Computed values

Within DFT-PBEsol, a two-dimensional crystal of GeS (uniaxial ΔL/L0 = +1.2% along the in-plane direction orthogonal to a shortest lattice vector) is found to have a lowest optical phonon at the zone centre (negative if imaginary) of 83.69 cm⁻¹. NiSi2 (Fm-3m) (+1.2% strain applied along the [001] axis) was studied in LAK, where its calculated band gap equals 0.0 eV. Within GFN1-xTB (tight binding), Ge3Si8C (Cm) is found to have a calculated band gap of 0.1 eV. Al2AsP (P-4m2) was studied in DFT-PBE, where its volume equals 22 Å³/atom. In2GaN3 (P3m1) was studied in revTPSS, where its calculated band gap equals 0.0 eV. W3Mo5N8 (P-6m2) (at p = 8 GPa) was studied in PET-MAD-S 1.6 (machine-learned potential), where its volume equals 10 Å³/atom. Sc4AlN5 (Immm) (+1.6% biaxial strain parallel to (010)) was studied in DFT (r2SCAN), where its calculated band gap equals 0.6 eV. MoNb7N8 (Pmmm) was studied in DFT-PBEsol, where its density equals 8.554 g/cm³, its mean distance to the nearest neighbour equals 2.176 Å, its lattice constant a equals 3.093 Å, its lattice constant b equals 6.162 Å, its lattice constant c equals 8.741 Å and its mean distance from the Mo site to its 6 nearest neighbours equals 2.176 Å. Pd2Ge (P6_3/mmc) was studied in DFT (r2SCAN), where its density of states within about 0.2 eV of the Fermi level equals 0.499 states/eV per atom. Within DFT-PBEsol, ferroelectric orthorhombic HfO2 (-1% strain applied along the [100] axis) is found to have a volume of 11 Å³/atom. As measured, unstrained HfO2 (P21/c) has a volume of 11.53 Å³/atom (diffraction). Within DFT-PBEsol, In2B2AsSb3 (Pmm2) is found to have a density of states within about 0.2 eV of the Fermi level of 0.177 states/eV per atom. Within DFT-PBE, TlPbI3 (Pm-3m) is found to have a bulk modulus of 15 GPa.